Computed values

## LaCo2B2 (I4/mmm), at 3 GPa
SG4 results
volume: 12.5 Å³ per atom

## Cs2SiS3 (C2/m, No. 12)
r2SCAN meta-GGA results
remark: without LO-TO splitting
top optical phonon: 583 cm⁻¹

## NbCo2Zn (Fm-3m), -1.2% biaxial strain in the (001) plane
HSE06 hybrid DFT results
remark: doubtful; without LO-TO splitting
top optical phonon: 239 cm⁻¹

## MnP-type nickel monosilicide (Pnma, No. 62), +2% [100] uniaxial strain
r2SCAN meta-GGA results
lattice constant a: 5.238 Å
lattice constant b: 3.274 Å
lattice constant c: 5.591 Å
density: 6.011 g/cm³
mean distance to the nearest neighbour: 2.273 Å
shortest distance from Ni to its first shell of neighbours: 2.273 Å
observed: NiSi (Pnma): a = 5.15, b = 3.35, c = 5.6 Å (powder, X-ray diffraction, on the paper's own axes); unstrained NiSi (B31 (MnP type), Pnma): density 5.86 g/cm³